Relaxed structures from a DFT study of C on Al's site in AlF3 (R-3c)

They can include metastable forms and reference structures, such as a clean host or a free molecule. Learned potentials proposed many of the starting structures, and made any amorphous part.

A periodic cell (Al15CF48, charge -4, atomic moments summing to 0.6 μB), relaxed in r2SCAN with forces of up to 0.41 eV/Å left:
64
Lattice="-4.884 -8.4593 0 -9.768 0 0 -4.884 -2.8198 -8.323" pbc="T T T"
C -8.857 -9.722 -7.662
F -11.243 -8.166 -7.377
F -8.801 -3.858 -7.366
F -14.374 -9.87 -7.307
F -13.671 -7.406 -7.307
F -8.745 -7.124 -7.309
F -6.854 -5.54 -7.341
F -11.178 -3.428 -7.293
F -16.075 -7.942 -7.246
F -11.756 -5.797 -7.22
F -6.456 -2.994 -7.204
F -13.699 -4.238 -7.098
F -17.354 -10.005 -7.018
Al -9.746 -8.528 -6.387
Al -14.684 -8.457 -6.26
Al -7.282 -4.136 -6.308
Al -12.284 -4.349 -6.215
F -10.765 -9.629 -5.346
F -13.225 -8.846 -5.325
F -10.159 -7.08 -5.315
F -8.336 -5.26 -5.269
F -10.769 -4.583 -5.254
F -15.682 -9.514 -5.203
F -5.858 -4.628 -5.18
F -8.377 -8.769 -5.118
F -15.023 -7.104 -5.125
F -12.679 -2.946 -5.106
F -7.797 -2.851 -5.149
F -13.135 -5.466 -5.005
Al -12.173 -9.851 -4.21
Al -9.789 -5.658 -4.192
Al -12.245 -1.451 -4.198
Al -14.63 -5.691 -4.073
F -11.623 -8.51 -3.359
F -11.224 -2.574 -3.257
F -8.787 -1.767 -3.253
F -8.702 -6.718 -3.22
F -11.125 -5.911 -3.195
F -6.391 -5.941 -3.192
F -9.291 -4.197 -3.156
F -6.323 -2.566 -3.171
F -3.915 -1.76 -3.154
F -6.947 -8.51 -3.127
F -4.46 -4.244 -3.081
F -13.796 -6.761 -2.842
Al -7.344 -7.066 -2.091
Al -9.78 -2.752 -2.109
Al -4.912 -2.805 -2.109
F -13.022 -8.867 -1.324
Al -13.091 -7.205 -1.162
F -5.955 -7.218 -1.152
F -12.64 -5.401 -1.155
F -10.461 -1.507 -1.214
F -8.528 -8.033 -1.116
F -7.852 -5.587 -1.113
F -10.727 -3.928 -1.065
F -5.895 -3.891 -1.062
F -8.316 -3.142 -1.067
F -3.448 -3.018 -1.089
F -5.366 -1.401 -1.127
F -11.087 -7.391 -0.871
Al -9.925 -8.453 -0.051
Al -7.36 -4.243 -0.039
Al -2.426 -4.099 -0.044

A periodic cell (Al15CF48, charge -4, net moment 1 μB), relaxed in HSE06 with forces of up to 0.17 eV/Å left:
64
Lattice="-4.884 -8.4593 0 -9.768 0 0 -4.884 -2.8198 -8.323" pbc="T T T"
F -8.99 -9.739 -7.395
F -11.223 -8.131 -7.263
F -13.651 -7.445 -7.263
F -8.742 -7.321 -7.257
F -6.912 -5.687 -7.294
F -8.826 -3.969 -7.283
F -11.183 -3.221 -7.253
F -16.056 -8.125 -7.212
F -11.775 -5.763 -7.199
F -6.468 -3.123 -7.2
F -14.118 -9.959 -7.125
F -13.659 -4.131 -7.147
Al -9.727 -8.534 -6.318
Al -12.269 -4.297 -6.257
Al -7.301 -4.213 -6.268
Al -14.613 -8.525 -6.219
F -10.722 -9.689 -5.4
F -10.123 -7.112 -5.252
F -10.752 -4.578 -5.292
F -15.657 -9.574 -5.212
F -8.329 -8.852 -5.202
F -13.189 -8.819 -5.193
F -15.016 -7.125 -5.178
F -8.351 -5.305 -5.214
F -5.869 -4.664 -5.205
F -12.654 -2.85 -5.218
F -7.779 -2.866 -5.117
F -13.171 -5.372 -5.047
Al -12.207 -1.482 -4.187
Al -7.246 -1.419 -4.169
Al -14.64 -5.72 -4.084
Al -9.822 -5.66 -4.148
F -11.499 -8.585 -3.339
F -6.457 -5.989 -3.288
F -11.193 -2.616 -3.272
F -6.972 -8.532 -3.2
F -11.189 -5.827 -3.217
F -6.268 -2.59 -3.191
F -8.78 -6.75 -3.134
F -4.511 -4.266 -3.07
F -9.277 -4.206 -3.134
F -8.707 -1.773 -3.127
F -3.856 -1.831 -3.14
F -13.736 -6.767 -2.986
Al -7.372 -7.106 -2.083
Al -9.793 -2.808 -2.086
Al -4.901 -2.815 -2.081
F -10.419 -1.537 -1.211
C -5.724 -7.32 -1.124
F -5.278 -5.815 -1.053
F -7.834 -5.597 -1.063
F -10.803 -4.001 -1.077
F -3.478 -3.238 -1.054
F -5.261 -1.389 -1.091
F -12.706 -8.579 -1.038
F -8.312 -8.215 -1.039
Al -13.623 -7.221 -1.012
F -6.018 -3.666 -1.004
F -8.414 -3.179 -0.977
F -12.607 -5.74 -0.897
F -10.544 -7.215 -0.838
Al -9.781 -8.441 -0.001
Al -12.179 -4.275 -0.002
Al -7.366 -4.249 0.001

A periodic cell (Al15CF48, charge -5), relaxed in HSE06 with forces of up to 0.16 eV/Å left:
64
Lattice="-4.884 -8.4593 0 -9.768 0 0 -4.884 -2.8198 -8.323" pbc="T T T"
Al -14.643 -11.252 -8.316
Al -7.443 -7.218 -8.282
Al -12.31 -6.971 -8.301
F -8.878 -7.635 -7.378
F -18.352 -10.076 -7.343
F -11.379 -8.054 -7.251
F -13.732 -7.374 -7.255
F -8.817 -3.954 -7.265
F -11.17 -3.207 -7.262
Al -10.163 -9.398 -7.248
F -16.081 -8.174 -7.219
F -7.075 -5.78 -7.223
F -11.759 -5.699 -7.182
F -6.416 -3.214 -7.2
F -14.119 -9.924 -7.144
F -13.645 -4.167 -7.066
Al -14.644 -8.506 -6.219
Al -12.226 -4.256 -6.186
Al -7.332 -4.266 -6.241
F -10.749 -9.763 -5.613
F -15.574 -9.578 -5.153
F -13.181 -8.789 -5.228
F -15.04 -7.11 -5.175
F -10.18 -6.912 -5.163
F -5.867 -4.679 -5.212
F -10.738 -4.458 -5.209
F -7.79 -2.842 -5.181
F -8.216 -8.793 -5.087
F -8.319 -5.229 -5.103
F -12.632 -2.844 -5.138
F -13.139 -5.404 -5.011
Al -12.112 -9.87 -4.25
Al -7.318 -9.843 -4.154
Al -14.627 -5.707 -4.1
Al -9.832 -5.691 -4.07
F -11.447 -8.59 -3.441
F -6.208 -2.562 -3.299
F -6.386 -6.011 -3.247
F -11.198 -2.558 -3.222
F -8.678 -1.79 -3.166
F -11.191 -5.725 -3.086
F -4.488 -4.24 -3.122
F -3.807 -1.806 -3.053
F -6.841 -8.509 -3.033
F -13.732 -6.851 -3.039
F -8.696 -6.708 -3.008
F -9.285 -4.18 -3.046
Al -9.839 -2.781 -2.063
Al -4.91 -2.802 -2.098
Al -7.23 -7.065 -1.95
F -12.724 -8.712 -1.21
Al -13.567 -7.306 -1.243
F -5.217 -5.538 -1.171
F -10.37 -1.443 -1.209
F -7.851 -5.496 -1.058
F -6.167 -3.51 -1.075
F -5.213 -1.349 -1.104
F -12.579 -5.843 -0.975
F -10.923 -3.919 -1.004
F -3.575 -3.293 -1.014
F -8.229 -8.166 -0.931
F -10.541 -7.259 -0.874
F -8.514 -3.103 -0.904
C -5.644 -7.029 -0.795

A periodic cell (Al15CF48, charge -4, net moment 1 μB), relaxed in DD-RSH-CAM with forces of up to 0.20 eV/Å left:
64
Lattice="-4.884 -8.4593 0 -9.768 0 0 -4.884 -2.8198 -8.323" pbc="T T T"
Al -17.062 -7.074 -8.309
Al -9.775 -2.826 -8.31
F -9.059 -9.68 -7.421
F -11.13 -8.046 -7.316
F -13.564 -7.593 -7.274
F -6.968 -5.658 -7.314
F -8.784 -3.914 -7.268
F -11.153 -3.348 -7.301
F -15.979 -8.024 -7.236
F -8.657 -7.36 -7.186
F -11.884 -5.782 -7.199
F -6.451 -3.162 -7.156
F -14.256 -9.998 -7.077
F -13.632 -4.074 -7.098
Al -9.73 -8.515 -6.308
Al -14.615 -8.525 -6.217
Al -12.252 -4.306 -6.249
Al -7.301 -4.227 -6.249
F -10.8 -9.605 -5.435
F -10.762 -4.651 -5.318
F -15.743 -9.421 -5.201
F -8.418 -8.955 -5.175
F -13.267 -8.94 -5.178
F -14.885 -7.098 -5.209
F -10.064 -7.114 -5.243
F -8.374 -5.266 -5.21
F -5.908 -4.736 -5.203
F -12.513 -2.843 -5.239
F -7.706 -2.899 -5.09
F -13.19 -5.277 -5.011
Al -9.815 -5.661 -4.166
Al -12.213 -1.485 -4.184
Al -7.253 -1.436 -4.178
Al -14.636 -5.718 -4.09
F -11.584 -8.575 -3.383
F -6.429 -6.095 -3.322
F -11.162 -5.853 -3.251
F -11.105 -2.523 -3.311
F -7.112 -8.546 -3.174
F -6.192 -2.494 -3.202
F -8.764 -6.68 -3.127
F -4.621 -4.283 -3.061
F -9.338 -4.216 -3.144
F -3.775 -1.972 -3.127
F -8.628 -1.87 -3.093
F -13.744 -6.697 -2.966
Al -7.393 -7.096 -2.098
Al -9.781 -2.827 -2.102
Al -4.898 -2.838 -2.076
C -5.748 -7.37 -1.15
F -10.36 -1.551 -1.244
F -5.226 -5.819 -1.098
F -7.747 -5.584 -1.102
F -10.882 -3.934 -1.116
F -5.149 -1.399 -1.108
F -12.742 -8.443 -1.017
F -8.336 -8.117 -0.998
Al -13.671 -7.116 -0.997
F -6.071 -3.623 -1.028
F -8.48 -3.275 -0.955
F -3.551 -3.322 -1.021
F -10.551 -7.272 -0.813
F -12.586 -5.72 -0.832
Al -7.358 -4.258 -0.011

A periodic cell (Al15CF48, charge -5), relaxed in HSE06 with forces of up to 0.18 eV/Å left:
64
Lattice="-4.884 -8.4593 0 -9.768 0 0 -4.884 -2.8198 -8.323" pbc="T T T"
Al -14.647 -11.263 -8.31
Al -7.433 -7.233 -8.291
Al -12.325 -6.951 -8.301
F -8.896 -7.687 -7.366
F -18.312 -10.071 -7.312
F -11.373 -8.001 -7.253
F -13.744 -7.375 -7.262
F -8.857 -3.983 -7.253
F -6.453 -3.31 -7.254
F -11.187 -3.197 -7.265
Al -10.059 -9.257 -7.234
F -16.087 -8.192 -7.225
F -7.118 -5.835 -7.197
F -11.769 -5.668 -7.199
F -14.137 -9.936 -7.136
F -13.66 -4.159 -7.05
Al -14.646 -8.507 -6.221
Al -7.355 -4.293 -6.244
Al -12.231 -4.241 -6.181
F -10.742 -9.756 -5.66
F -13.181 -8.786 -5.241
F -15.045 -7.109 -5.181
F -10.176 -6.914 -5.164
F -5.878 -4.686 -5.21
F -10.747 -4.463 -5.202
F -7.772 -2.842 -5.204
F -15.585 -9.564 -5.149
F -8.232 -8.782 -5.056
F -8.326 -5.234 -5.082
F -12.638 -2.836 -5.126
F -13.14 -5.403 -5.009
Al -12.093 -9.865 -4.286
Al -7.315 -9.839 -4.141
Al -14.634 -5.705 -4.109
Al -9.829 -5.7 -4.055
F -11.433 -8.587 -3.465
F -6.18 -2.546 -3.332
F -6.377 -6.017 -3.229
F -11.18 -2.563 -3.237
F -8.652 -1.799 -3.183
F -11.191 -5.726 -3.075
F -4.485 -4.24 -3.127
F -6.835 -8.507 -3.018
F -13.738 -6.857 -3.042
F -8.691 -6.715 -2.991
F -9.28 -4.188 -3.036
F -3.779 -1.819 -3.023
Al -9.824 -2.77 -2.082
Al -4.913 -2.806 -2.1
Al -7.219 -7.066 -1.92
Al -13.58 -7.317 -1.264
F -12.72 -8.718 -1.229
F -5.199 -5.513 -1.175
F -10.357 -1.428 -1.239
F -7.846 -5.49 -1.051
F -6.199 -3.5 -1.105
F -5.218 -1.352 -1.109
F -12.577 -5.858 -0.975
F -10.933 -3.906 -1.004
F -3.604 -3.324 -0.989
F -8.227 -8.168 -0.911
F -10.538 -7.269 -0.881
F -8.53 -3.089 -0.898
C -5.624 -7.004 -0.749

A periodic cell (Al15CF48, charge -4, net moment 1 μB), relaxed in HSE06 with forces of up to 0.15 eV/Å left:
64
Lattice="-4.884 -8.4593 0 -9.768 0 0 -4.884 -2.8198 -8.323" pbc="T T T"
Al -17.058 -7.083 -8.319
F -8.995 -9.728 -7.399
F -11.21 -8.133 -7.286
F -13.641 -7.46 -7.267
F -6.902 -5.678 -7.292
F -8.828 -3.973 -7.281
F -11.193 -3.225 -7.266
F -16.044 -8.117 -7.213
F -8.729 -7.315 -7.242
F -11.774 -5.764 -7.203
F -13.666 -4.148 -7.155
F -6.477 -3.115 -7.192
F -14.124 -9.971 -7.113
Al -9.731 -8.527 -6.318
Al -12.27 -4.297 -6.261
Al -7.306 -4.213 -6.26
Al -14.611 -8.526 -6.216
F -10.732 -9.682 -5.404
F -10.135 -7.11 -5.252
F -10.75 -4.571 -5.295
F -15.665 -9.567 -5.213
F -8.344 -8.856 -5.2
F -13.196 -8.818 -5.179
F -15.013 -7.118 -5.183
F -8.35 -5.307 -5.207
F -5.875 -4.662 -5.193
F -12.657 -2.848 -5.23
F -7.789 -2.867 -5.11
F -13.169 -5.368 -5.047
Al -9.827 -5.656 -4.15
Al -12.213 -1.487 -4.192
Al -7.246 -1.418 -4.166
Al -14.638 -5.721 -4.082
F -11.478 -8.591 -3.334
F -6.455 -6.004 -3.278
F -11.185 -2.614 -3.283
F -6.99 -8.534 -3.21
F -11.197 -5.815 -3.218
F -6.264 -2.591 -3.194
F -8.786 -6.746 -3.129
F -4.507 -4.272 -3.066
F -9.274 -4.206 -3.131
F -8.697 -1.769 -3.109
F -3.851 -1.842 -3.137
F -13.741 -6.777 -2.988
Al -7.378 -7.11 -2.084
Al -9.792 -2.804 -2.087
Al -4.899 -2.823 -2.08
F -10.44 -1.533 -1.22
C -5.742 -7.414 -1.128
F -5.21 -5.83 -1.069
F -7.819 -5.603 -1.071
F -10.801 -3.99 -1.078
F -5.271 -1.395 -1.096
F -12.709 -8.51 -1.032
F -8.321 -8.226 -1.042
Al -13.652 -7.169 -1.009
F -6.02 -3.688 -1.017
F -8.416 -3.181 -0.972
F -3.481 -3.233 -1.046
F -12.582 -5.727 -0.887
F -10.515 -7.2 -0.84
Al -9.785 -8.448 -0.001
Al -7.364 -4.251 -0.001

A periodic cell (Al15CF48, charge -5), relaxed in DD-RSH-CAM with forces of up to 0.13 eV/Å left:
64
Lattice="-4.884 -8.4593 0 -9.768 0 0 -4.884 -2.8198 -8.323" pbc="T T T"
Al -7.446 -7.216 -8.295
Al -12.309 -6.962 -8.315
Al -9.766 -2.821 -8.294
F -8.87 -7.717 -7.376
F -18.329 -10.055 -7.275
F -11.304 -7.953 -7.301
F -13.684 -7.491 -7.287
F -11.159 -3.314 -7.282
Al -10.038 -9.223 -7.236
F -16.065 -8.103 -7.233
F -7.206 -5.828 -7.207
F -11.872 -5.703 -7.171
F -8.825 -3.92 -7.232
F -6.444 -3.376 -7.24
F -14.278 -9.958 -7.115
F -13.633 -4.107 -7.001
Al -14.659 -8.505 -6.229
Al -12.22 -4.252 -6.164
Al -7.36 -4.308 -6.239
F -10.796 -9.718 -5.72
F -13.236 -8.906 -5.271
F -14.921 -7.089 -5.209
F -5.923 -4.762 -5.217
F -10.766 -4.538 -5.202
F -7.689 -2.877 -5.187
F -15.654 -9.433 -5.128
F -10.091 -6.909 -5.137
F -8.349 -5.187 -5.079
F -12.515 -2.829 -5.133
F -8.306 -8.868 -4.973
F -13.166 -5.314 -4.97
Al -12.096 -9.887 -4.311
Al -14.644 -5.695 -4.119
Al -9.804 -5.694 -4.051
Al -2.424 -1.397 -4.109
F -11.538 -8.553 -3.554
F -6.346 -6.109 -3.26
F -11.096 -2.506 -3.263
F -6.12 -2.439 -3.318
F -8.591 -1.882 -3.183
F -11.142 -5.765 -3.076
F -4.608 -4.243 -3.129
F -6.93 -8.527 -2.96
F -13.73 -6.764 -3.032
F -8.651 -6.649 -2.98
F -9.325 -4.195 -3.037
F -3.706 -1.951 -3.002
Al -9.8 -2.784 -2.093
Al -4.915 -2.817 -2.09
Al -7.215 -7.054 -1.915
F -12.764 -8.668 -1.279
Al -13.568 -7.263 -1.308
F -10.29 -1.444 -1.274
F -5.239 -5.475 -1.182
F -7.776 -5.466 -1.082
F -6.219 -3.429 -1.092
F -5.103 -1.359 -1.109
F -10.992 -3.86 -1.024
F -3.653 -3.392 -0.991
F -8.26 -8.05 -0.865
F -10.598 -7.351 -0.855
F -12.596 -5.837 -0.949
F -8.567 -3.17 -0.893
C -5.599 -6.953 -0.762

A periodic cell (Al15CF48, charge -4, net moment 1 μB), relaxed in DD-RSH-CAM with forces of up to 0.37 eV/Å left:
64
Lattice="-4.884 -8.4593 0 -9.768 0 0 -4.884 -2.8198 -8.323" pbc="T T T"
Al -17.074 -7.085 -8.314
Al -9.767 -2.825 -8.31
F -9.046 -9.693 -7.413
F -11.144 -8.047 -7.296
F -13.579 -7.57 -7.273
F -6.979 -5.668 -7.317
F -8.78 -3.91 -7.266
F -11.142 -3.34 -7.288
F -15.992 -8.034 -7.235
F -8.672 -7.362 -7.199
F -11.887 -5.774 -7.202
F -6.441 -3.172 -7.165
F -14.248 -9.983 -7.096
F -13.624 -4.051 -7.093
Al -9.727 -8.523 -6.309
Al -7.297 -4.232 -6.255
Al -14.617 -8.522 -6.219
Al -12.247 -4.304 -6.243
F -10.786 -9.613 -5.425
F -10.763 -4.658 -5.311
F -15.731 -9.438 -5.2
F -8.402 -8.95 -5.178
F -13.259 -8.94 -5.196
F -14.894 -7.106 -5.202
F -10.053 -7.121 -5.24
F -8.371 -5.264 -5.211
F -5.901 -4.739 -5.217
F -12.51 -2.848 -5.22
F -7.698 -2.9 -5.099
F -13.193 -5.284 -5.018
Al -9.808 -5.668 -4.165
Al -12.208 -1.48 -4.178
Al -7.256 -1.438 -4.184
Al -14.639 -5.716 -4.092
F -11.605 -8.57 -3.384
F -6.433 -6.073 -3.333
F -11.117 -2.526 -3.292
F -7.091 -8.542 -3.168
F -11.156 -5.871 -3.249
F -6.2 -2.488 -3.196
F -8.755 -6.683 -3.128
F -4.623 -4.273 -3.071
F -9.345 -4.218 -3.145
F -3.783 -1.956 -3.124
F -8.64 -1.875 -3.111
F -13.741 -6.684 -2.963
Al -7.38 -7.09 -2.096
Al -9.782 -2.83 -2.101
Al -4.902 -2.836 -2.077
C -5.724 -7.272 -1.156
F -10.338 -1.548 -1.236
F -5.283 -5.795 -1.085
F -7.768 -5.578 -1.094
F -10.887 -3.942 -1.112
F -5.143 -1.398 -1.103
F -12.74 -8.506 -1.022
F -8.329 -8.109 -0.999
Al -13.642 -7.162 -1
F -6.07 -3.616 -1.022
F -8.477 -3.274 -0.961
F -3.551 -3.328 -1.032
F -10.573 -7.288 -0.814
F -12.612 -5.74 -0.834
Al -7.359 -4.258 -0.008
